First-principles data

Formula  Space group  System  experiment  Functional  Remark  Calculated band gap [eV]
AuI  P42/ncm  -  -  HSE06+D3  -  2.28
Ruddlesden-Popper Sr2TiO4  I4/mmm  -  band gap 3.52 eV (powder, 295 K, diffuse reflectance)  r²SCAN+D3  -  2.45
trigonal CaMg2Bi2  P-3m1, #164  on the r2SCAN+rVV10 structure  -  PBEsol-1/2  -  1.74
iron pyrite (FeS2)  -  on the r2SCAN structure  -  PBE0  -  2.96
K3Ta2AsS11  Cc  on the r2SCAN structure  optical gap 2.21 eV (powder, electronic absorption spectroscopy)  evGW0  -  3.55
orthorhombic NaSc(SeO3)2  Pnma, #62  on the r2SCAN structure  optical gap 5.5 eV (298 K, UV-vis diffuse reflectance)  r²SCANh  -  5.15
CsLiSO4  Pnma  -  -  r²SCAN0  -  8.34
monoclinic NiP2  -  on the r2SCAN structure  optical gap 0.73 eV (298 K)  hybrid DFT (HSE06)  -  1.10
tetragonal Cs2Hg6S7  P42nm, #102  on the r2SCAN+rVV10 structure  band gap 1.64 eV (direct)  G0W0@PBE  -  1.46
cubic Cs2TeI6  Fm-3m, #225  -  band gap 1.5 eV (indirect)  revTPSS  -  1.52
Li4GeS4  Pnma  -  band gap 4.13 eV (orthorhombic)  DFT (r2SCAN)  -  2.95
orthorhombic SrHfO3  Pnma, #62  on the r2SCAN structure  SrHfO3 (Pnma): band gap 6.1 eV (film, spectroscopic ellipsometry)  hybrid DFT (HSE06)  -  5.86
cubic FeV2O4  Fd-3m, #227  -  -  PBE0  -  2.95
tetragonal BaMn2Sb2  I4/mmm, #139  -  band gap 0.41 eV (tetragonal ThCr2Si2-type, four-probe electrical resistivity)  AM05  -  0.00
xenotime TmPO4  -  -  -  r²SCAN0  4f levels left out  9.50
orthorhombic RbCuZrS3  Cmcm, #63  on the r2SCAN structure  band gap 1.44 eV (diffuse reflectance)  an optimally tuned hybrid with spin-orbit coupling  -  1.84